First-principles data

With optB86b-vdW, we obtain for ordered In0.6Al0.4P0.2Sb0.8 in R3m (remark: doubtful: it includes the strain energy of another functional's geometry) a formation energy of -0.11 eV atom⁻¹. Calculations on Co2InB2 in Cmmm with DFT-PBEsol yield a S-wave velocity of the polycrystalline material of 2.712 km/s and a Debye temperature from elastic constants of 421.0 K. With DFT-PBEsol, we obtain for WSiGe in P3_212 (same cell size and shape as TaSiGe) a calculated Eg of 0.00 eV. Calculations on LaPdGaSn in R3m (same cell size and shape as LaPdGaAl) with DFT (LDA) yield a density of states within about 0.2 eV of the Fermi energy of 0.521 states/eV per atom and a mean carrier speed at the Fermi energy of 4.973 10⁵ m/s. Calculations on YScN2 in Cmmm with PET-OMAD-S (machine-learned potential) yield a bulk elastic modulus of 172 GPa. Calculations on Hf2MoAl3 in R-3m with rMS-RPBEl yield a calculated Eg of 0.00 eV. When CsPbBr3 (Pnma) is measured, the volume is 39.66 Å³/atom (293 K, diffraction). With DFT-PBEsol, we obtain for CsPbBr3 in I4/mcm an average volume per atom of 39.2 Å^3/atom. Calculations on ordered Ta0.5Nb0.5Bi in Pmm2 (+2% equibiaxial strain in (010)) with hybrid DFT (HSE06) yield a calculated Eg of 0.00 eV. When BaN2 (C2/c) is measured, the volume is 18.37 Å³/atom (295 K, diffraction). Calculations on BaN2 in C2/c with DFT (r2SCAN) yield an average volume per atom of 18.4 Å^3/atom. With DFT-PBEsol, we obtain for TiNH in F-43m (applied [001]–[110] shear of +1.5%) a strain energy Es of -0.930 meV atom⁻¹ and a shear component of the stress tensor of -0.218 GPa. Measurements on V2AsC (P63/mmc) find a band gap of 0 eV (MAX phase, a metal, no gap). Calculations on V2AsC in P63/mmc with r2SCAN+rVV10 yield a calculated Eg of 0.00 eV. With DFT-PBEsol, we obtain for Cs6OTe2 in Fm-3m an εs of 11.7. Calculations on Hf2ZrIr6Pt3 in C2/m with HSEsol yield a density of states within about 0.4 eV of the Fermi energy of 0.313 states/eV per atom. Calculations on MnAg2AuS4 in I-42m with MACE-MPA-0 (machine-learned potential) (remark: doubtful: it relaxed to a cell whose proportions differ from the given one's by over 8%) yield a G_VRH of 10.92 GPa, a Young's modulus E in the Hill approximation of 30.88 GPa, an elastic stiffness coefficient c11 of 67.21 GPa, an elastic stiffness coefficient c12 of 55.46 GPa, an elastic stiffness coefficient c13 of 54.54 GPa and an elastic stiffness coefficient c33 of 70.84 GPa. Calculations on GaAl2Sb3 in Pmn2_1 with B1WC yield a calculated smallest valence-to-conduction band gap at the same k-point of 1.660 eV. In the lab, Li2O (Fm-3m) shows a volume of 8.18 Å³/atom (diffraction). With hybrid DFT (HSE06), we obtain for lithium oxide in Pnma an average volume per atom of 7.5 Å^3/atom. With SevenNet-l3i5 (machine-learned potential), we obtain for WZrTi2N4 in Pmm2 an average volume per atom of 10.4 Å^3/atom. Calculations on CaZnAl in P4/nmm with SCAN+rVV10 yield an average volume per atom of 22.1 Å^3/atom. With DFT (r2SCAN), we obtain for ordered FeAl0.75Ga0.25Ge in I4mm an average volume per atom of 14.1 Å^3/atom. Calculations on TaRhNiLi in I-4m2 (on the lattice of TaRhNiCu) with DFT (r2SCAN) yield a density of states within about 0.2 eV of the Fermi energy of 0.516 states/eV per atom, a mean carrier speed at the Fermi energy of 4.517 10⁵ m/s and a maximum site-projected spin moment of 0.000 Bohr magnetons. Calculations on Mo2IrRh in I4/mmm with DFT-PBEsol yield a formation energy of -0.26 eV atom⁻¹. Calculations on ordered In0.5Al0.5P0.75As0.25 in R3m (-1% uniaxial deformation along [0001]) with mBEEF yield a calculated Eg of 1.54 eV. With DFT (LDA), we obtain for LaY4Ag in P4/mmm a density of states within about 0.2 eV of the Fermi energy of 1.565 states/eV per atom. With hybrid DFT (HSE06), we obtain for Pd3Nb2O8 in P-1 an average volume per atom of 13.7 Å^3/atom.